First-principles data

Within GFN1-xTB (tight binding), ordered InP0.8As0.2 in R3m, rhombohedral is found to have a volume of 27 Å³/atom.
Within r2SCAN, Lu4N2S2Se in C2/m, monoclinic is found to have a volume of 20 Å³/atom.
Within PBEsol, BaMg4Ga2Si in P4/mmm, tetragonal is found to have a volume of 23 Å³/atom.
Within PET-OMat-S (machine-learned potential), SrGa2Ge2 in P-3m1, trigonal is found to have a volume of 24 Å³/atom.
Within MACE-MPA-0 (machine-learned potential), cadmium gallate (CdGa2O4) in Imma, orthorhombic is found to have a volume of 12 Å³/atom.
Ti6HfAl in P-6m2, hexagonal was studied in r2SCAN, where its volume equals 18 Å³/atom.
Within r2SCAN, ordered Lu3Al0.5Ga0.5N in Fm-3m, cubic is found to have a volume of 19 Å³/atom.
Experiment gives unstrained MnFe2Si (Fm-3m) a volume of 10.92 Å³/atom (diffraction). Within r2SCAN, MnFe2Si in Fm-3m, cubic (+1.6% biaxial strain in the (110) plane) (remark: doubtful) is found to have a volume of 11 Å³/atom.
MgZnGa4O8 in R3m was studied in PBEsol, where its volume equals 10 Å³/atom.
Within r2SCAN, ordered Cs1.5Na0.5WO4 in P-3m1, trigonal is found to have a volume of 21 Å³/atom.
Hf2SnPtSe8 in P3m1, trigonal was studied in r²SCAN+rVV10, where its volume equals 25 Å³/atom.
Within r2SCAN, CaCoMnGe2 in I-4m2, tetragonal (remark: doubtful) is found to have a volume of 17 Å³/atom.
Within AM05, Ca2SbBr in P4/mmm, tetragonal is found to have a volume of 30 Å³/atom.
Within r²SCAN+rVV10, BaGe2Br6 in C2/m, monoclinic is found to have a volume of 33 Å³/atom.
Within PBEsol, germanium diselenide (GeSe2) in Fdd2, orthorhombic is found to have a volume of 27 Å³/atom.
GaAl2P3 in P3m1, trigonal (-1.2% biaxial strain in the (0001) plane) was studied in PBEsol, where its volume equals 20 Å³/atom.
BaIn2 in Imma (+1.5% biaxial strain in the (001) plane) was studied in HSE06, where its volume equals 33 Å³/atom.
Within PET-MAD-S 1.6 (machine-learned potential), MgY2ScC in P4/mmm, tetragonal is found to have a volume of 23 Å³/atom.
Hf4RhIn in P4/mmm, tetragonal was studied in HSE06, where its volume equals 21 Å³/atom.
ZrNbAlC in P-6m2, hexagonal was studied in r²SCAN-L, where its volume equals 16 Å³/atom.
alpha-sodium aluminate was studied in r²SCAN+D3(BJ), where its volume equals 9 Å³/atom.
Zn3Cd3SeTe5 in P3m1, trigonal was studied in PBEsol, where its volume equals 30 Å³/atom.
Experiment gives YAu2In (Fm-3m) a volume of 20.58 Å³/atom (diffraction). Within PBEsol, Heusler YAu2In in Fm-3m, cubic is found to have a volume of 20 Å³/atom.
Within MACE-MPA-0 (machine-learned potential), Ni2ZnGe in Fm-3m, cubic is found to have a volume of 12 Å³/atom.
In experiments on Ti2N (I41/amd), the volume is 12.58 Å³/atom (diffraction). Within TPSS, Ti2N in R-3m is found to have a volume of 12 Å³/atom.
lutetium monoxide (LuO) in P63/mmc, hexagonal was studied in optB86b-vdW, where its volume equals 13 Å³/atom.
Within HISS, MoPtNi2 in I4/mmm, tetragonal is found to have a volume of 13 Å³/atom.
B5N4P in I-4, tetragonal was studied in r2SCAN, where its volume equals 7 Å³/atom.
Within r2SCAN, HfMoB4 in Immm is found to have a volume of 9 Å³/atom.
Within r²SCAN+rVV10, In2GeTe in I-42d is found to have a volume of 32 Å³/atom.
Measurements on CdO (Fm-3m) find a volume of 12.95 Å³/atom (diffraction). wurtzite cadmium oxide was studied in MACE-MPA-0 (machine-learned potential), where its volume equals 17 Å³/atom.
Within PBEsol, ScInN2 in P4mm is found to have a volume of 12 Å³/atom.